Computed values

| Formula | Space group | Case | Functional | Cell volume per atom [Å^3/atom] | lab value |
|---|---|---|---|---|---|
| CuIn5Se4S4 | P-42m | - | r2SCAN meta-GGA | 26.4 | - |
| LiMg2Zn | Fm-3m | - | r2SCAN meta-GGA | 17.8 | - |
| Ga4As3N | P-43m | - | r2SCAN meta-GGA | 19.4 | - |
| 1T-TiSeS | P3m1 | - | r2SCAN+rVV10 | 20.7 | - |
| TiV2O7 | Pa-3 | - | HSE06 hybrid DFT | 15.6 | - |
| KLiZnP2O7 | P21/c | - | r2SCAN meta-GGA | 13.3 | KLiZnP2O7 (Pmc21): volume = 13.45 Å³/atom (diffraction) |
| Fe5O7 | Cm | - | r2SCAN+U | 9.8 | - |
| SrCO2 | Imm2 | - | r2SCAN meta-GGA | 15.7 | - |
| V4Cr5 | I4/mmm | - | r2SCAN meta-GGA | 12.7 | - |
| Ti3NbSi3 | Pm-3m | - | r2SCAN meta-GGA | 17.9 | - |
| Bi4SbS7 | Cm | - | r2SCAN+rVV10 | 25.4 | - |
| AgCuHgSnSe4 | I-4 | - | r2SCANh | 26.2 | - |
| Zr2Ir6B | Fm-3m | - | r2SCAN meta-GGA | 14.6 | - |
| BeZnSi2As4 | I-4 | - | r2SCAN+rVV10 | 20.0 | - |
| TiSn7O16 | C2 | - | r2SCANh | 11.5 | - |
| NaSnO(AsO4) | C2/c | - | r2SCAN+rVV10 | 12.6 | - |
| Ca7Zn24PtO32 | P1 | - | B3LYP | 13.4 | - |
| hexagonal Laves phase MgIr2 | - | - | r2SCAN meta-GGA | 16.2 | volume = 16.17 Å³/atom (diffraction) |
| CuPbAs | P4/nmm | - | r2SCAN meta-GGA | 21.3 | - |
| Cd2Sb3Br | C2/c | - | r2SCAN+rVV10 | 32.2 | - |
| Bi4Se3 | R-3m | - | r2SCAN+D4 | 31.2 | - |
| Sr6Mg23 | Fm-3m | - | r2SCAN meta-GGA | 28.5 | volume = 28.60 Å³/atom (diffraction) |
| SrZnSnSe4 | Fdd2 | - | r2SCAN meta-GGA | 28.4 | - |
| Ti8W2Ir | C2/m | - | r2SCAN meta-GGA | 16.2 | - |
| Mg8Zn8Si16SbAs31 | P1 | - | r2SCANh | 22.5 | - |
| CrAu5 | Cmmm | - | r2SCAN meta-GGA | 17.2 | - |
| Pu | I4/mmm | - | r2SCAN meta-GGA | 24.0 | Pu (P21/m): volume = 20.04 Å³/atom (diffraction) |
| Co2Si | Pnma | no spin | r2SCAN meta-GGA | 10.3 | Co2Si (Pnma): volume = 10.89 Å³/atom (diffraction) |
| Li2MgZnN2 | P-4m2 | - | HSE06 hybrid DFT | 9.8 | - |
| Y2PtZn16 | R3m | - | r2SCAN+rVV10 | 15.3 | - |
| Cu2CdGeTe3Se | Cm | - | r2SCAN+rVV10 | 26.8 | - |
| rock-salt TiC | - | - | r2SCAN+rVV10 | 10.1 | volume = 10.13 Å³/atom (diffraction) |